Calculated properties

MACE-MPA-0 (machine-learned potential) predicts that tetragonal YSc3Ga3N7 (space group I4mm) has an atomic volume of 11.5 Å^3/atom. GGA-PBEsol gives E-phase TiNiSi (+1% biaxial strain in the (001) plane) an atomic volume of 13.0 Å^3/atom. Experiment gives unstrained TiNiSi (Pnma) a volume of 13.19 Å³/atom (diffraction). PET-OMat-S (machine-learned potential) predicts that trigonal MnCdSeTe (space group P3m1) has an atomic volume of 24.4 Å^3/atom. GGA-PBE gives hexagonal lanthanum oxysulfide (space group P-3m1) an atomic volume of 20.1 Å^3/atom. When it is measured, the volume is 19.70 Å³/atom (diffraction).